Crystal; Symmetry; System; Theory; Result; experimental value
melilite-type Sr2CuSi2O7; -; -; r²SCAN; "unit-cell edge length a 8.126 angstrom; c-axis length 5.047 angstrom"; -
YNiAl3; No. 62; -; r²SCAN; "unit-cell edge length a 8.119 angstrom; b-axis length 4.029 angstrom; c-axis length 10.61 angstrom; ρ_calc 4.374 g/cc; average distance from each atom to its closest neighbor 2.524 angstrom; shortest interatomic distance 2.341 angstrom"; a = 8.153 Å (polycrystal, X-ray powder diffraction, on the paper's own axes)
Mg3Cd2Zn3Se8; No. 6; substitutional P impurity at the Se site (site 7 of 8), substitution level 1/16; r²SCAN; "unit-cell edge length a 7.177 angstrom; b-axis length 4.128 angstrom; c-axis length 13.92 angstrom; average nearest-neighbor distance at the 4-coordinate dopant site 2.523 angstrom; volumetric strain based on volume per atom -0.505 %"; -
BaCa2Mg; No. 12; -; r²SCAN; "unit-cell edge length a 8.229 angstrom; b-axis length 8.233 angstrom; c-axis length 10.85 angstrom"; -
SrPt3Ga4; No. 123; substitutional Ni impurity at the Pt site (5-fold site), 8.33% Ni doping; r²SCAN; "unit-cell edge length a 4.305 angstrom; c-axis length 8.153 angstrom; average nearest-neighbor distance at the 5-coordinate dopant site 2.455 angstrom; volumetric strain based on volume per atom -1.067 %"; -
In8P5As3; No. 8; substitutional Pb impurity at the In site (site 5 of 6), substitution level 1/16; r²SCAN; "unit-cell edge length a 12.02 angstrom; b-axis length 8.499 angstrom; c-axis length 10.41 angstrom; average nearest-neighbor distance at the 4-coordinate dopant site 2.757 angstrom; volumetric strain based on volume per atom 1.520 %"; -
orthorhombic LaTiO3; Pnma; Mn substituting for Ti, 1 in 8; r²SCAN; "unit-cell edge length a 5.620 angstrom; b-axis length 7.950 angstrom; c-axis length 5.590 angstrom; average nearest-neighbor distance at the 6-coordinate dopant site 2.124 angstrom; volumetric strain based on volume per atom 1.661 %"; -
Cs2CaCd2O4; No. 12; -; HSE06; "unit-cell edge length a 13.71 angstrom; b-axis length 3.773 angstrom; c-axis length 9.595 angstrom"; -
GeBi4Se7; No. 164; substitutional Br impurity at the Se site (site 1 of 4), substitution level 1/21; r2SCAN+rVV10; "unit-cell edge length a 4.142 angstrom; c-axis length 22.81 angstrom; average nearest-neighbor distance at the 6-coordinate dopant site 3.224 angstrom; volumetric strain based on volume per atom 1.152 %"; -
In2AlNP2; No. 44; -; HSE06; "unit-cell edge length a 3.759 angstrom; b-axis length 3.932 angstrom; c-axis length 15.97 angstrom; ρ_calc 4.680 g/cc; average distance from each atom to its closest neighbor 2.276 angstrom; shortest interatomic distance 2.034 angstrom"; -
Zn5S2SeTe2; Cm; I substituting for S (site 1 of 2), 1 in 6; r²SCAN; "unit-cell edge length a 13.60 angstrom; b-axis length 4.162 angstrom; c-axis length 10.02 angstrom; average nearest-neighbor distance at the 4-coordinate dopant site 2.857 angstrom; volumetric strain based on volume per atom 4.488 %"; -
antifluorite Mg2Ge; Fm-3m; P substituting for Mg, 1 in 16; r²SCAN; "unit-cell edge length a 6.360 angstrom; average nearest-neighbor distance at the 4-coordinate dopant site 2.725 angstrom; volumetric strain based on volume per atom -0.252 %"; -
RuIr8; I4/mmm; -; r²SCAN; "unit-cell edge length a 8.139 angstrom; c-axis length 3.837 angstrom; ρ_calc 21.41 g/cc; average distance from each atom to its closest neighbor 2.693 angstrom; shortest interatomic distance 2.683 angstrom"; -
TaPdCu4; No. 216; -; r²SCAN; unit-cell edge length a 6.745 angstrom; -
ζ-Cu10Sn3; No. 176; substitutional Bi impurity at the Sn site, substitution level 1/6; r²SCAN; "unit-cell edge length a 7.309 angstrom; c-axis length 7.913 angstrom; average nearest-neighbor distance at the 13-coordinate dopant site 2.857 angstrom; volumetric strain based on volume per atom 1.915 %"; -
1T-tantalum(IV) sulfide; No. 164; -; r2SCAN+D3(BJ); "unit-cell edge length a 3.365 angstrom; c-axis length 5.923 angstrom; ρ_calc 7.006 g/cc; average distance from each atom to its closest neighbor 2.465 angstrom; mean nearest-neighbour (NN) distance of tantalum for a coordination number of 6 2.465 angstrom"; a = 3.365, c = 5.853 Å (1T, subcell, modified by charge density waves), density 7.1 g/cm³ (1s, pycnometry)